Formula	Space group	experimental value	Method	Remark	Result
SrCa4As2Te	I4/mcm	-	GGA-PBE	-	magnetic moment 0.00 μB/atom
NdTe	Fm-3m	-	GGA-PBE	4f levels left out	calculated band gap 0.00 eV
Na2PbP4O12	P4/nbm, No. 125	-	r²SCAN	-	formation energy -2.31 eV/atom
NaLaZn2Ge2	P-3m1, No. 164	-	r²SCAN	-	formation energy -0.50 eV/atom
Ca2CoRu3B4	P-4m2, No. 115	-	r²SCAN	-	magnetic moment 0.00 μB/atom
KCuMnF6	I-4m2, No. 119	-	r²SCAN	-	spin polarisation of a current along its best direction 0.0 %; largest altermagnetic splitting 0.00 eV; mean altermagnetic splitting 0.000 eV
TlLuO2	R-3m, No. 166	-	HSE06+D3	-	formation energy -2.44 eV/atom
BaMnCuAs2	I-4m2, No. 119	-	r²SCAN	-	calculated band gap 0.00 eV
Fe2TiO4 (iron orthotitanate)	C2/m, No. 12	Fe2TiO4 (ulvospinel, inverse spinel, Fd-3m): density = 4.8 g/cm³ (approximate)	r2SCAN+U	-	density 4.76 g/cm³; energy above competing phases 11 meV/atom
P5N5Br10	P1, No. 1	P5N5Br10 (Pnma): volume = 26.67 Å³/atom (diffraction)	r2SCAN+rVV10	-	volume 26.0 Å³/atom
orthorhombic indium monosulfide	-	smallest direct gap = 2.45 eV (single crystal, 290 K, electroreflectance)	HSE	-	calculated least direct gap 2.42 eV
Li2O2 (lithium peroxide)	Pnnm, No. 58	Li2O2 (P63/mmc): density = 2.26 g/cm³	r²SCAN	-	density 2.15 g/cm³; energy above competing phases 34 meV/atom; cohesive energy 3.70 eV/atom
Na2Sr2AsCl3	R-3m, No. 166	-	r2SCAN+rVV10	-	volume 26.6 Å³/atom
NiSO4·H2O	C2/c	-	r2SCAN+U	-	magnetic moment 0.00 μB/atom
SiB5C	C2/m	-	GGA-PBE	-	magnetic moment 0.00 μB/atom
NiMn3S6	C2/m, No. 12	-	r²SCAN	-	magnetic moment 0.90 μB/atom